Calculated properties

PET-OMat-S (machine-learned potential) run on LuSe2 (space group P4/nmm) finished: volume per atom = 21.9 A^3/atom
PET-OMat-S (machine-learned potential) run on Ti4Mn3Rh (space group P4/mmm) finished: formation energy per atom = -0.46 eV atom⁻¹
r²SCAN+D3(BJ) run on Bi₂Ga₂SeS (space group #10), superlattice with 2/2 periodicity finished: volume per atom = 27.8 A^3/atom
HISS run on In₃Ni₂ (space group #164) finished: average DOS within approximately ±0.4 eV of the Fermi level = 0.239 states/eV per atom
rSCAN run on TiZrLa₂SiGe (space group #17), superlattice with 1/1 periodicity (remark: doubtful: it includes the strain energy of another functional's geometry) finished: formation energy per atom = -0.67 eV atom⁻¹
HSE06 run on MgCaSrH₆ (space group #156), superlattice with 1/1 periodicity finished: reciprocal of the direction-averaged inverse hole effective mass = 0.470 mₑ
RPA@r²SCAN run on Ru3AsP (space group P3m1), 1 + 1 superlattice finished: formation energy per atom = -0.25 eV atom⁻¹
PBEsol run on SrCaAu2Zn2 (space group Pmc21), 1 + 1 superlattice finished: volume per atom = 21.7 A^3/atom
TM run on ReMnNd₂Ge₂ (space group #115), superlattice with 1/1 periodicity finished: spin polarisation of the electronic states near the Fermi level = 34.42 %, maximum local spin moment = 3.113 μ_B
r2SCAN run on V₂B₃ (space group #63) finished: volume per atom = 8.2 A^3/atom; vs experiment: volume 8.41 Å³/atom (diffraction)
PBEsol run on FeNiGe2 (space group P6/mmm), 2 + 2 superlattice finished: ρ = 7.825 g/cc, avg. NN distance rNN = 2.433 Å, lattice parameter a = 4.935 Å, c-axis length = 15.68 Å, mean bond length at the Fe site for 10-fold coordination = 2.459 Å, mean bond length at the Ni site for 10-fold coordination = 2.455 Å
r²SCAN+D3(BJ) run on Al₂SeSCl₂ (space group #6) finished: volume per atom = 24.4 A^3/atom
GAM run on NbTaS (space group #11), superlattice with 2/2 periodicity (remark: doubtful: it includes the strain energy of another functional's geometry) finished: formation energy per atom = -0.36 eV atom⁻¹
r2SCAN run on W₄BC (space group #29), superlattice with 2/2 periodicity finished: formation energy per atom = -0.07 eV atom⁻¹
r2SCAN run on AlLaTeSe (space group #6), superlattice with 1/1 periodicity finished: θD from the mean sound velocity = 255.8 K
rigid-ion Morse (force field) run on Ca₂SiGeO₆ (space group #225), superlattice with 1/1 periodicity finished: volume per atom = 10.1 A^3/atom
PBEsol run on Cu₂MoTaTi₂ (space group #11), superlattice with 2/2 periodicity finished: average DOS within approximately ±0.4 eV of the Fermi level = 0.732 states/eV per atom
OFR2 run on Co₆Nb₄SiGe (space group #164), superlattice with 1/1 periodicity finished: average DOS within approximately ±0.4 eV of the Fermi level = 1.144 states/eV per atom
HSE06 run on GaAlAg₂S₄ (space group #17), superlattice with 2/2 periodicity (remark: doubtful: two programs disagree under PBEsol) finished: mean bond length at the Ga site for 4-fold coordination = 2.288 Å
HSE06 run on K₂CAs₂ (space group #12) finished: volume per atom = 32.2 A^3/atom
MACE-MPA-0 (machine-learned potential) run on SnInCo (space group #127), superlattice with 1/1 periodicity finished: G_VRH = 47.04 GPa, E_VRH = 120.0 GPa, polycrystalline Poisson's ratio ν (Hill average) = 0.276, polycrystalline P-wave velocity = 4.177 km s⁻¹, shear sound speed (polycrystalline) = 2.324 km s⁻¹, θD from the mean sound velocity = 290.9 K
rVV10 run on ZnCN₂ (zinc carbodiimide) (space group #166) finished: G_VRH = 31.52 GPa, E_VRH = 86.47 GPa, C11 = 143.5 GPa, C12 = 66.66 GPa, C13 = 75.27 GPa, C33 = 376.4 GPa
PBEsol run on Cu₂NiCoLa₂Si₄ (space group #11), superlattice with 2/2 periodicity finished: volume per atom = 16.1 A^3/atom
r²SCAN-L run on SnTi₄Sb (space group #164), superlattice with 2/2 periodicity (remark: doubtful: it includes the strain energy of another functional's geometry) finished: formation energy per atom = -0.33 eV atom⁻¹
SCAN run on SnCr₃ (space group #194) finished: average DOS within approximately ±0.4 eV of the Fermi level = 0.892 states/eV per atom
r2SCAN run on Mn₄TiTaB₂ (space group #12), superlattice with 2/2 periodicity finished: average DOS within approximately ±0.4 eV of the Fermi level = 0.695 states/eV per atom, spin polarisation of the electronic states near the Fermi level = 23.18 %, maximum local spin moment = 1.325 μ_B
PBEsol run on Cr2TiTe2Se2 (space group Cm), 1 + 1 superlattice finished: formation energy per atom = -0.49 eV atom⁻¹
MACE-MPA-0 (machine-learned potential) run on Y₁₀BC (space group #10), superlattice with 1/1 periodicity finished: formation energy per atom = -0.06 eV atom⁻¹
HSE06 run on AlB2-type lutetium diboride finished: formation energy per atom = -0.72 eV atom⁻¹
PET-OMAD-S (machine-learned potential) run on VAu2 (space group C2/m) finished: formation energy per atom = -0.04 eV atom⁻¹
rev-vdW-DF2 run on Ta2SnMoS6Se2 (space group Pm), 1 + 1 superlattice finished: volume per atom = 20.8 A^3/atom
r2SCAN run on SnZnTi₆ (space group #123), superlattice with 2/2 periodicity finished: volume per atom = 17.0 A^3/atom